Simulation summary

Calculations on L12 Fe$_{3}$Ge with PW91 yield a density of states within about 0.2 eV of the Fermi level of 0.731 states/eV per atom, a mean Fermi velocity of 2.545 10⁵ m/s, a spin polarisation near the Fermi level of -53.65 % and a largest spin moment on one atom of 2.158 μB. When Fe3Ge (Pm-3m) is measured, the ordered moment is 2.2 μB (for Fe, magnetization and Mossbauer spectroscopy). Calculations on trigonal SnTiSSe$_{3}$ [P3m1, trigonal] with PBEsol yield a density of states within about 0.2 eV of the Fermi level of 0.131 states/eV per atom. Calculations on tetragonal TaTiC$_{2}$ [P4/mmm, tetragonal] (under an applied pressure of 15 GPa) with LDA+SOC yield a density of states within about 0.2 eV of the Fermi level of 0.291 states/eV per atom and a mean Fermi velocity of 6.939 10⁵ m/s. With r²SCAN, we obtain for rhombohedral Ag$_{3}$BO$_{3}$ [R32, rhombohedral] (uniaxial [0001] strain of +2.4%) (remark: doubtful: the average over energy may be far from the value at the Fermi level itself, and can even change the other way) a density of states within about 0.2 eV of the Fermi level of 0.218 states/eV per atom. Calculations on hexagonal WC [P-6m2, hexagonal] (sheared by +1.2% between the [1-100] and [11-20] axes) with SCAN yield a density of states within about 0.2 eV of the Fermi level of 0.136 states/eV per atom, an energy relative to the unstrained cell of 1.063 meV/atom and a shear stress of 2.786 GPa. Calculations on fluorite-type AuGa$_{2}$ with AM05+SOC yield a density of states within about 0.2 eV of the Fermi level of 0.314 states/eV per atom and a mean Fermi velocity of 10.66 10⁵ m/s. With PBE, we obtain for orthorhombic HfTi$_{3}$ [Imm2, orthorhombic] (uniaxial [100] strain of +2.4%) a density of states within about 0.2 eV of the Fermi level of 1.107 states/eV per atom and a mean Fermi velocity of 2.580 10⁵ m/s. With PBE, we obtain for trigonal Ti$_{2}$NbN$_{3}$ [P-3m1, trigonal] a density of states within about 0.2 eV of the Fermi level of 0.475 states/eV per atom. With PBE, we obtain for cubic LiPbTiH$_{6}$ [F-43m, cubic] a density of states within about 0.2 eV of the Fermi level of 0.417 states/eV per atom, a spin polarisation near the Fermi level of 57.53 % and a largest spin moment on one atom of 0.236 μB. With rSCAN, we obtain for monoclinic Si$_{5}$C$_{3}$ [Pm, monoclinic] (uniaxial [100] strain of -1%) a density of states within about 0.2 eV of the Fermi level of 0.120 states/eV per atom. Calculations on trigonal NiRu$_{2}$Al$_{3}$ [P-3m1, trigonal] with PBEsol yield a density of states within about 0.2 eV of the Fermi level of 0.242 states/eV per atom. With PW91, we obtain for cubic NiO (remark: doubtful) a density of states within about 0.2 eV of the Fermi level of 0.951 states/eV per atom and a mean Fermi velocity of 4.083 10⁵ m/s.